Calculated properties

PET-OMat-S (machine-learned potential) gives Ni6FePt [Fm-3m] (1 + 1 superlattice) an energy of formation of -0.07 eV per atom. LDA gives InGaAl2P4 [Pm] (1 + 1 superlattice) a volume of 21.1 Å³ per atom. HSE06@PBE gives a sheet of SSeW (bilayer, 0° twist, S atop W) a computed band gap of 1.56 eV. PBE+D3(BJ) predicts that a sheet of Al2GeI2 (bilayer, 0° twist, I atop Ge) has a density of states within about 0.2 eV of the Fermi level of 0.213 states/eV per atom and a binding energy of the two layers of 0.273 J/m². PBEsol gives As2In3P [Imm2, #44] an energy of formation of -0.20 eV per atom. WC gives BiFTe [P6_3mc, #186] (remark: doubtful: it includes the strain energy of another functional's geometry) an energy of formation of -1.08 eV per atom. SevenNet-0 (machine-learned potential) predicts that Li2Nb2O7Sr [I4/mmm, #139] has an energy of formation of -2.64 eV per atom. PBE predicts that CoNiY [Imma, #74] (remark: doubtful: it includes the strain energy of another functional's geometry) has an energy of formation of -0.27 eV per atom. PBE+D3(BJ) gives a sheet of TiSe2 (two layers, parallel, Se over Ti) a work function of 5.33 eV. HSE03 gives ordered Na0.5Li0.5Te0.5Se0.5 [P3m1, #156] (superlattice with 4/4 periodicity) a computed band gap of 0.50 eV. PBE predicts that Hf2SnSiO8 [Pc] (2 + 2 superlattice) has a computed band gap of 2.84 eV. In the lab, FeCoPtNi (alloy, Fm-3m) shows a saturation moment per atom of 1.452 μB (50 K, isothermal magnetization). LDA predicts that FeCoPtNi [Pmmm] has a net moment of 1.35 μB per atom.